First-principles data

| Compound | Symmetry | Case | experiment | Method | Remark | Result |
|---|---|---|---|---|---|---|
| Si2S3O | C2 | +1% biaxial strain in the (010) plane | - | r2SCAN | - | energy relative to the unstrained cell 1.168 meV/atom; mean in-plane stress, positive in tension 0.896 GPa |
| AgAu3 | Pmm2, orthorhombic | pressurized to 3 GPa | - | PET-OMat-S (machine-learned potential) | - | lowest optical phonon at the zone centre (negative if imaginary) 44.97 cm⁻¹ |
| 2H-tin disulfide | - | (0001) in-plane biaxial strain of -4.5% | unstrained SnS2 (CdI2 type (C6), P-3m1): smallest direct gap = 2.88 eV (direct transition, optical absorption) | DD-r²SCANH | - | calculated smallest direct gap 3.030 eV |
| Nb2SiP | P4mm | - | - | HSE06 | - | calculated band gap 0.00 eV |
| ScTe2 | C2/m | - | - | PBEsol | - | density of states within about 0.4 eV of the Fermi level 0.364 states/eV per atom |
| Ca2SnTe3 | P-3m1 | - | - | r2SCAN | - | calculated smallest direct gap 1.611 eV |
| zirconium trisulfide (ZrS3) | P21/m, monoclinic | uniaxially strained by +2% along [100], zero transverse strain | unstrained ZrS3 (ZrSe3 type, P21/m): smallest direct gap = 2.57 eV (single crystal, E perpendicular to b, optical absorption) | GFN1-xTB (tight binding) | doubtful: it relaxed to a cell whose proportions differ from the given one's by over 8% | calculated smallest direct gap 1.152 eV |
| AlSc2YN4 | R-3m, rhombohedral | (10-10) in-plane biaxial strain of -0.8% | - | r2SCAN | - | lowest optical phonon at the zone centre (negative if imaginary) 138.0 cm⁻¹ |
| BeMgGe2P4 | I-4, tetragonal | (110) in-plane biaxial strain of +2% | - | SCAN0 | - | calculated smallest direct gap 2.651 eV |
| Ga2Sc2La | I4/mmm, tetragonal | - | - | PET-OMat-S (machine-learned potential) | - | energy of formation -0.49 eV/atom |
| MgSr2TeO6 | C2/m, monoclinic | - | - | MACE-MPA-0+D3(BJ) (machine-learned potential) | - | energy of formation -2.60 eV/atom |
| ordered In0.4Ga0.4Al0.2P | Imm2, orthorhombic | - | - | HSE06 | doubtful | mean electron mass 0.36 m_e |
| NbZr3N4 | Pm-3m, cubic | - | - | r2SCAN | doubtful: the cell and its end members may not have kept one structure | energy of mixing from ZrN and NbN in the Fm-3m structure 11.79 meV/atom |
| Au8SeF6 | R-3, rhombohedral | cell parameters taken from Au8SF6 | - | HSE06 | doubtful | calculated smallest direct gap 1.154 eV |
| NiPt | P4/mmm | on the lattice of RuPt | - | r2SCAN | doubtful | lowest optical phonon at the zone centre (negative if imaginary) 110.2 cm⁻¹ |
| In2TeSe | Cm | +3% uniaxial strain along [010], other dimensions held | - | LDA | - | calculated band gap 0.28 eV |
| AlNi2Pd | P4/mmm, tetragonal | pressurized to 7.5 GPa | - | HSE12 | doubtful: the cell isn't fully relaxed | density of states within about 0.2 eV of the Fermi level 0.209 states/eV per atom; spin polarisation near the Fermi level -23.01 %; largest spin moment on one atom 0.549 μB |
| RuWN | P2/m, monoclinic | - | - | PBEsol | - | density of states within about 0.2 eV of the Fermi level 0.513 states/eV per atom; shear modulus (Hill average) 148.5 GPa; Young's modulus (Hill average) 390.1 GPa; Drude plasma energy (mean over directions) 4.379 eV; resistivity times mean free path, ρλ (mean over directions) 11.37 10⁻¹⁶ Ω m²; Poisson's ratio (Hill average) 0.313 |
| Rb4H3I | Pm-3m | - | - | LDA | - | calculated band gap 2.53 eV |
| bismuth selenide (Bi2Se3) | P21/m, monoclinic | - | Bi2Se3 (rhombohedral, R-3m): band gap = 0.3 eV (single crystal) | BLYP | - | calculated band gap 1.06 eV |
| AlAu2BSe4 | I-4, tetragonal | - | - | PET-OMAD-S (machine-learned potential) | without LO-TO splitting | top optical phonon 531 cm-1 |
| silver oxide (Ag2O) | Cmcm, orthorhombic | - | Ag2O (Pn-3m): volume = 17.50 Å³/atom (diffraction) | PBEsol | - | volume 15.2 Å³/atom |
| Rh7Ir | Fm-3m, cubic | - | - | GFN1-xTB (tight binding) | - | longitudinal speed of sound in a polycrystal 4.916 km/s; transverse speed of sound in a polycrystal 2.636 km/s; elastic Debye temperature 361.1 K |
| CuAu-type MgIn | - | - | - | RPA@r²SCAN | - | energy of formation -0.10 eV/atom |
| Li7O2I3 | I4/mmm, tetragonal | - | - | PBEsol | - | elastic constant C33 26.64 GPa; elastic constant C44 20.42 GPa; Poisson's ratio (Hill average) 0.202; longitudinal speed of sound in a polycrystal 3.680 km/s; transverse speed of sound in a polycrystal 2.250 km/s; elastic Debye temperature 292.2 K |
| Sn2Co2Ba | I4/mmm, tetragonal | cell parameters taken from BaIr2Sn2 | - | PBEsol+DMFT | - | largest lasting moment of a d shell in the paramagnet 0.509 μB; largest instantaneous moment of a d shell 1.512 μB; mass enhancement of the quasiparticles 1.867 |
| HfSeH2 | R-3m, rhombohedral | (0001) in-plane biaxial strain of -1% | - | rVV10 | - | lowest optical phonon at the zone centre (negative if imaginary) 43.37 cm⁻¹ |
| Mg3BeSTe3 | R3m | - | - | r2SCAN | - | hole mass (harmonic mean over directions) 0.570 m_e |
| ordered CaMgAu2Al0.5Ga0.5 | C222, orthorhombic | - | - | AM05 | - | energy of formation -0.57 eV/atom |
| Zn3MgCd2Se6 | P1, triclinic | - | - | HSEsol | - | calculated band gap 2.05 eV |
| InZnCuTi | F-43m, cubic | - | - | SCAN | doubtful: it includes the strain energy of another functional's geometry | energy of formation -0.09 eV/atom |
| WC-type MoN | P-6m2 | - | MoN (P63mc): volume = 10.01 Å³/atom (diffraction) | HSE12s | - | volume 9.8 Å³/atom |